Simulation summary

| Formula | Space group | System | lab value | Theory | Remark | Result |
|---|---|---|---|---|---|---|
| Sc$_{5}$Sb$_{4}$Se | Immm | (100)-oriented surface, 8.1 Å film | - | SOGGA | - | work function Φ 3.91 eV |
| r-TiAl$_{2}$ | - | substitutional Au impurity at the Al site (AuAl) (next to 8 Al and 4 Ti), 1 in 16 | - | HSE06 | doubtful: it includes the strain energy of another functional's geometry | ΔE$_{sub}$ -0.31 eV |
| GaB2As2Sb | Imm2 | - | - | PET-MAD-S 1.6 (machine-learned potential) | - | Voigt–Reuss–Hill shear modulus 69.63 GPa; Hill-averaged Young's modulus 167.5 GPa; isotropic Poisson ratio (VRH) 0.203; Vickers hardness (empirical model) 10.52 GPa; v$_{L}$ (polycrystal) 5.727 km s⁻¹; S-wave velocity of the polycrystalline material 3.496 km s⁻¹ |
| In4Ga4PSb7 | Pm | Si substituting for Ga (site 1 of 4), 1 in 8 | - | HSE06 | - | calculated energy gap between occupied and unoccupied states 0.000 eV |
| HfZrVSe$_{6}$ | R3 | - | - | r2SCAN+D3(BJ) | - | mean atomic volume 23.7 Å³ per atom |
| In$_{3}$GaP$_{2}$Sb$_{2}$ | P3m1 | substitutional Sn impurity at the In site (SnIn) (next to 3 P and 1 Sb), 16.7% Sn | - | HSE06 | doubtful: the moment doesn't fit the electron count, so bands are partly filled on this k-mesh | calculated energy gap between occupied and unoccupied states 0.000 eV; total magnetization of the cell 0.778 Bohr magnetons; largest on-site spin moment 0.179 Bohr magnetons |
| ilmenite-type MgGeO3 | R-3 | C substituting for Ge, 1 in 8 | undoped MgGeO3 (Pbca): optical gap = 5.68 eV (polycrystal, 295 K, diffuse reflectance) | GW (G0W0@HSE06) | - | calculated maximum bandgap in the neighbourhood of the Fermi energy 6.362 eV; calculated energy gap between occupied and unoccupied states 6.362 eV |
| Ti$_{2}$Ir$_{3}$Sn$_{2}$ | R3m | (11-20)-oriented surface, 4.4 Å film | - | r2SCAN | - | mean NN distance 2.502 angstrom; geometric slab thickness excluding atomic radii 2.876 angstrom; separation of the closest pair of atoms 2.398 angstrom |
| Ta$_{5}$AlSi$_{2}$ | Fmmm | substitutional Sn impurity at the Al site (SnAl), 1 in 4 | - | MACE-MPA-0 (machine-learned potential) | - | ΔE$_{sub}$ 0.86 eV |
| KLi$_{2}$SbSe$_{4}$ | I-42m | substitutional Bi impurity at the Se site (BiSe), 1 in 16 | - | HSE06 | doubtful | total magnetization of the cell 0.000 Bohr magnetons; largest on-site spin moment 0.000 Bohr magnetons |
| SrNiH$_{6}$ | R-3m | - | - | r2SCAN+rVV10 | - | orientationally averaged effective hole mass (harmonic average) 0.518 m0 |
| Mg2PbS3 | P-3m1 | - | - | HSE06 | - | cell parameter a 3.831 angstrom; lattice parameter c 9.632 angstrom; volumetric mass density 4.773 g/cm^3; mean NN distance 2.683 angstrom; separation of the closest pair of atoms 2.627 angstrom |
| ScAs | - | film, in (001) orientation,, about 14 Å thick, with Y for the outermost Sc | - | N12-SX | - | calculated E$_{gap}$ 0.00 eV |
| Cu3VSe4 | P-43m | Ni substituting for Cu, 1 in 12 | - | SevenNet-0 (machine-learned potential) | - | ΔE$_{sub}$ 0.24 eV |
| BaInTaO$_{5}$ | - | film, in (110) orientation,, about 11 Å thick (on the ordered crystal's own axes), with Ra for the outermost Ba | - | HISS | - | EA 1.82 eV |
| Ba$_{4}$Bi$_{2}$S | C2/m | (001)-oriented surface, 8.4 Å film | - | HSE06 | - | mean NN distance 3.215 angstrom; geometric slab thickness excluding atomic radii 5.921 angstrom; separation of the closest pair of atoms 3.137 angstrom |